We ran LDA on CsPdO6I (P312, No. 149) (remark: doubtful: it includes the strain energy of another functional's geometry) and found that its ΔHf is -0.9 eV atom⁻¹.
When Zr5Au4Co (P4/mmm, No. 123) (on the lattice of Zr5Rh4Co) is calculated with TASK, the DOS near EF (about ±0.2 eV) is 0.902 states/eV per atom.
We ran PBEsol on beta-Si3N4 (P6_3/m, No. 176) and found that its mean atomic volume is 10 Å³ per atom. In experiments on it, the volume is 10.42 Å³/atom (diffraction).
When MoPt2Cd (P4/mmm, No. 123) is calculated with r²SCAN, the ΔHf is -0.4 eV atom⁻¹.
When inverse Heusler Mn2CoGe (F-43m, No. 216) is calculated with PBEsol+SOC (remark: doubtful), the magnetic moment per atom is 0.7 μ_B/atom. In the lab, it shows a saturation moment per atom of 0.7475 μB (polycrystal, 5 K, SQUID).
We ran r2SCAN+rVV10 on VCrB2 (Amm2, No. 38) and found that its computed electronic band gap is 0.0 eV.
We ran r²SCAN on MgSiBi2 (P4/mmm, No. 123) and found that its ΔHf is 0.4 eV atom⁻¹.
When Na2GeMoN4 (I-4, No. 82) is calculated with LDA (remark: doubtful: it includes the strain energy of another functional's geometry), the ΔHf is -0.6 eV atom⁻¹.